DFT results

[the RPA on the volume (on PBEsol's orbitals)] defect chalcopyrite CdIn2Te4: volume by the RPA = 35.02 Å³ per atom [experiment: volume 34.10 Å³/atom (diffraction)]
[the RPA on the volume (on PBEsol's orbitals)] Cs2Se3 in Cmc21: volume by the RPA = 37.96 Å³ per atom [experiment: volume 37.86 Å³/atom (diffraction)]
[the RPA on the volume (on PBEsol's orbitals)] ilmenite-type LiAsO3 in R-3: volume by the RPA = 9.53 Å³ per atom [experiment: volume 9.48 Å³/atom (diffraction)]
[the RPA on the volume (on PBEsol's orbitals)] chalcopyrite CuAlS2 in I-42d: volume by the RPA = 18.56 Å³ per atom [experiment: volume 18.38 Å³/atom (diffraction)]
[the RPA on the volume (on PBEsol's orbitals)] kesterite Cu2ZnGeS4 in I-4: volume by the RPA = 18.58 Å³ per atom
[the RPA on the volume (on PBEsol's orbitals)] Ba2(BO3)Br in P-3m1: volume by the RPA = 20.67 Å³ per atom
[the RPA on the volume (on PBEsol's orbitals)] ordered ZnSe0.5S0.5 in P-4m2: volume by the RPA = 21.21 Å³ per atom
[the RPA on the volume (on PBEsol's orbitals)] KYSe2 in R-3m: volume by the RPA = 28.44 Å³ per atom